NiCo2RuSi8 (space group #8); r²SCAN+rVV10; theoretical band gap: 0.00 eV
scheelite-type ZrGeO4; SevenNet-l3i5 (machine-learned potential); volume: 10.8 Å³ per atom [experiment: volume 10.41 Å³/atom (diffraction)]
YCa (space group #221), -3% axial strain along [110] at fixed cross-section; PET-MAD-S 1.6 (machine-learned potential); energy relative to the unstrained cell: 4.862 meV/atom; uniaxial stress, positive in tension: -1.386 GPa
TaPb2FeO6 (space group #12); PET-OMat-S (machine-learned potential); shear modulus (Hill average): 51.28 GPa; Young's modulus (Hill average): 126.4 GPa; Poisson's ratio (Hill average): 0.233; longitudinal speed of sound in a polycrystal: 3.932 km/s; transverse speed of sound in a polycrystal: 2.321 km/s; elastic Debye temperature: 325.3 K